Computed values

In experiments on Al2O3 (corundum, R-3c) at ambient pressure, the highest zone-centre phonon is 751 cm⁻¹ (ceramic, Raman backscattering). Calculations on alpha-Al2O3 (space group R-3c) (at 15 GPa) with PET-MAD-S 1.6 (machine-learned potential) (remark: without LO-TO splitting) yield a top zone-centre optical mode of 807 cm^-1. Measurements on unstrained Te (P3221) find a highest zone-centre phonon of 141 cm⁻¹ (Raman at room temperature). With PET-OMat-S+D3(BJ) (machine-learned potential), we obtain for trigonal Te (space group P3121) (-3% biaxial strain in the (0001) plane) (remark: without LO-TO splitting) a top zone-centre optical mode of 134 cm^-1. Calculations on KPCO (space group R3m) with DFT-PBEsol (remark: without LO-TO splitting) yield a top zone-centre optical mode of 1794 cm^-1. Calculations on InAl5As6 (space group P3m1) with DFT-PBEsol (remark: without LO-TO splitting) yield a top zone-centre optical mode of 377 cm^-1. Calculations on VCoSi (space group F-43m) with DFT-PBE (remark: without LO-TO splitting) yield a top zone-centre optical mode of 359 cm^-1. Calculations on a two-dimensional (2D) nanosheet of HfSeTe (+1.2% equibiaxial in-plane strain) with DFT-PBE (remark: without LO-TO splitting) yield a top zone-centre optical mode of 198 cm^-1. Calculations on Zr2V2GeSi (space group P4mm) with PET-OMat-S (machine-learned potential) (remark: without LO-TO splitting) yield a top zone-centre optical mode of 355 cm^-1. With MACE-MPA-0 (machine-learned potential), we obtain for InCu7O4 (space group C2/m) ((001) in-plane biaxial strain of -3%, no out-of-plane cell relaxation) (remark: without LO-TO splitting) a top zone-centre optical mode of 659 cm^-1. Calculations on ordered Hg0.5Zn0.5Se (space group P3m1) (in the HgZnS2 lattice) with Stillinger-Weber (force field) (remark: without LO-TO splitting) yield a top zone-centre optical mode of 357 cm^-1. With PET-OMat-S (machine-learned potential), we obtain for NbMoCo6 (space group P-6m2) (remark: without LO-TO splitting) a top zone-centre optical mode of 282 cm^-1. Calculations on Al5Co3 (space group Im-3m) with MACE-MPA-0 (machine-learned potential) (remark: without LO-TO splitting) yield a top zone-centre optical mode of 439 cm^-1. With DFT-PBE, we obtain for PtAl2 (space group Fm-3m) (in the PtIn2 lattice) (remark: without LO-TO splitting) a top zone-centre optical mode of 150 cm^-1. With DFT-PBEsol, we obtain for SrPbHf2O6 (space group P4/mmm) (remark: without LO-TO splitting) a top zone-centre optical mode of 781 cm^-1. Calculations on HgZnSSe (space group R3m) (at 4 GPa) with DFT-PBE (remark: without LO-TO splitting) yield a top zone-centre optical mode of 280 cm^-1. Calculations on AlBNAs (space group R3m) with DFT-PBEsol (remark: without LO-TO splitting) yield a top zone-centre optical mode of 863 cm^-1. Calculations on AuInCl4 (space group C2/m) with PET-OMAD-S+D3(BJ) (machine-learned potential) (remark: without LO-TO splitting) yield a top zone-centre optical mode of 276 cm^-1. Calculations on Cu2ZnZrS4 (space group I-4) with DFT-PBE (remark: without LO-TO splitting) yield a top zone-centre optical mode of 354 cm^-1. Calculations on hcp Ni (space group P63/mmc) with DFT-PBE (remark: without LO-TO splitting) yield a top zone-centre optical mode of 299 cm^-1. With PET-OMat-S (machine-learned potential), we obtain for Co3PdNi3 (space group R3) (remark: without LO-TO splitting) a top zone-centre optical mode of 259 cm^-1. Calculations on PbBi2Te4 (space group I-4m2) with GFN1-xTB (tight binding) (remark: without LO-TO splitting) yield a top zone-centre optical mode of 156 cm^-1. In experiments on InAs (P63mc), the highest zone-centre phonon is 217.2 cm⁻¹ (nanostructure, 78 K, Raman scattering). Calculations on wurtzite InAs (space group P63mc) with DFT-PBE (remark: without LO-TO splitting) yield a top zone-centre optical mode of 203 cm^-1. With MACE-MPA-0 (machine-learned potential), we obtain for Ti2Ta2Si3Ge (space group Pmm2) (remark: without LO-TO splitting) a top zone-centre optical mode of 352 cm^-1. Calculations on ordered InP0.25As0.75 (space group Pmm2) (biaxially strained by +2.4% in the (001) plane) with GFN1-xTB (tight binding) (remark: without LO-TO splitting) yield a top zone-centre optical mode of 322 cm^-1. Calculations on Ca3GeO (space group Pm-3m) (in the Ca3PbO lattice) with DFT-PBEsol (remark: without LO-TO splitting) yield a top zone-centre optical mode of 287 cm^-1.